Simulation summary

At the SevenNet-0 (machine-learned potential) level, NiAl2B2 in P4/mbm, tetragonal (remark: without LO-TO splitting) shows a highest Γ-point phonon frequency of 852 cm-1.
At the HSE06+D3 level, CS2 in P42/mnm (+0.75% biaxial strain in the (001) plane) (remark: without LO-TO splitting) shows a highest Γ-point phonon frequency of 1553 cm-1. Measurements on unstrained CS2 (Cmce) find a highest zone-centre phonon of 1530 cm⁻¹ (ATR infrared).
At the EAM (force field) level, Ag5Al7 in Amm2, orthorhombic (remark: doubtful: it relaxed to a cell whose proportions differ from the given one's by over 8%; without LO-TO splitting) shows a highest Γ-point phonon frequency of 271 cm-1.
At the SevenNet-0 (machine-learned potential) level, BaLaFe2O5 in P4/mmm, tetragonal (remark: without LO-TO splitting) shows a highest Γ-point phonon frequency of 429 cm-1.
At the DFT-PBEsol level, Pt10PbSi in Pmmm, orthorhombic (remark: without LO-TO splitting) shows a highest Γ-point phonon frequency of 217 cm-1.
At the SevenNet-l3i5 (machine-learned potential) level, Sc5RhZn4 in P4/mmm, tetragonal (remark: without LO-TO splitting) shows a highest Γ-point phonon frequency of 248 cm-1.
According to HSE06+D3, GeH3Br in Cmc21, orthorhombic (remark: without LO-TO splitting) has a highest Γ-point phonon frequency of 2211 cm-1.
According to PET-OMat-S (machine-learned potential), TiCoB2 in P21/c, monoclinic (remark: without LO-TO splitting) has a highest Γ-point phonon frequency of 958 cm-1.
According to MACE-MPA-0 (machine-learned potential), Au4Li4Ge in I4/mmm, tetragonal (remark: without LO-TO splitting) has a highest Γ-point phonon frequency of 352 cm-1.
At the EAM (force field) level, Fe3PdNi12 in P4/mmm, tetragonal (remark: without LO-TO splitting) shows a highest Γ-point phonon frequency of 307 cm-1.
At the HISS level, ZrMnCoSn in F-43m, cubic (remark: without LO-TO splitting) shows a highest Γ-point phonon frequency of 276 cm-1.
According to rVV10, V5S2 in I4/mmm, tetragonal (remark: without LO-TO splitting) has a highest Γ-point phonon frequency of 355 cm-1.
According to MACE-MPA-0 (machine-learned potential), Ag2SnSe2Te in Cmc21, orthorhombic (remark: without LO-TO splitting) has a highest Γ-point phonon frequency of 204 cm-1.
At the SevenNet-0 (machine-learned potential) level, CsVCl6 in C2/m, monoclinic (remark: without LO-TO splitting) shows a highest Γ-point phonon frequency of 331 cm-1.
According to EAM (force field), Ti4WCu3 in P4/mmm, tetragonal (remark: without LO-TO splitting) has a highest Γ-point phonon frequency of 254 cm-1.
At the DFT-PBEsol level, InMgTiCl6 in P312 (remark: without LO-TO splitting) shows a highest Γ-point phonon frequency of 334 cm-1.
At the SevenNet-l3i5 (machine-learned potential) level, Ca2ZrSnO6 in Pmm2 (remark: without LO-TO splitting) shows a highest Γ-point phonon frequency of 776 cm-1.
At the DFT-PBEsol level, Mg5Co6Al in Immm, orthorhombic (remark: without LO-TO splitting) shows a highest Γ-point phonon frequency of 359 cm-1.
At the PET-OMat-S (machine-learned potential) level, FeRh2Ga3 in P4/mmm (remark: without LO-TO splitting) shows a highest Γ-point phonon frequency of 252 cm-1.
According to DFT-PBEsol, NaBa2O6Cl in Fm-3m, cubic (remark: without LO-TO splitting) has a highest Γ-point phonon frequency of 635 cm-1.
According to MACE-MPA-0 (machine-learned potential), Mn2Ni3Au3 in Pmmm (remark: without LO-TO splitting) has a highest Γ-point phonon frequency of 229 cm-1.
According to SevenNet-0 (machine-learned potential), Ag4IrCu3 in C2/m, monoclinic (remark: without LO-TO splitting) has a highest Γ-point phonon frequency of 224 cm-1.
At the rev-vdW-DF2 level, InGaSTe in R3m (remark: without LO-TO splitting) shows a highest Γ-point phonon frequency of 260 cm-1.
At the PET-OMAD-S (machine-learned potential) level, Nb6MoRu in I4/mmm (remark: without LO-TO splitting) shows a highest Γ-point phonon frequency of 229 cm-1.